First-principles data

Compound  Symmetry  measured  Theory  Result
HfWO4  Pmmm, No. 47  -  LAK  DOS within ~0.4 eV of E_F 0.470 states/eV per atom
beta-AgMgSb  -  AgMgSb (I-4c2): Young's modulus 55 GPa (polycrystal, nanostructure, indentation)  PBE  DOS within ~0.2 eV of E_F 0.335 states/eV per atom; Voigt–Reuss–Hill shear modulus 14.95 GPa; E_Hill 40.78 GPa; C11 73.62 GPa; C12 27.31 GPa; C13 43.89 GPa
Cr6BPb5C  Amm2, No. 38  -  PBE  largest atomic spin magnetic moment 2.450 μ_B
TaNbN2  Pm  -  PET-OMAD-S (machine-learned potential)  Voigt–Reuss–Hill shear modulus 194.9 GPa; E_Hill 482.2 GPa; Poisson's ratio (Hill) 0.237; longitudinal wave velocity of the polycrystalline aggregate 6.935 km s⁻¹; isotropic aggregate V_S 4.070 km s⁻¹; elastic Debye temperature θ_D 610.5 K